{"formula": "Ba2CaSeO6", "sg": "Fm-3m", "xc": "hybrid DFT (HSE06)", "volume per atom [Å3/atom]": 13.7}
{"formula": "N₂SeS₂O₂", "sg": "C2/c, monoclinic", "case": "under an applied pressure of 2 GPa", "xc": "HSE06+D3(BJ)", "volume per atom [Å3/atom]": 15.9}
{"formula": "NbHfY₂Si₂", "sg": "P4̄m2, tetragonal", "xc": "PET-OMat-S (machine-learned potential)", "volume per atom [Å3/atom]": 21.6}
{"formula": "WB2", "sg": "R-3m", "xc": "hybrid DFT (HSE06)", "volume per atom [Å3/atom]": 9.1, "measured": "WB2 (P6/mmm): volume = 8.03 Å³/atom (diffraction)"}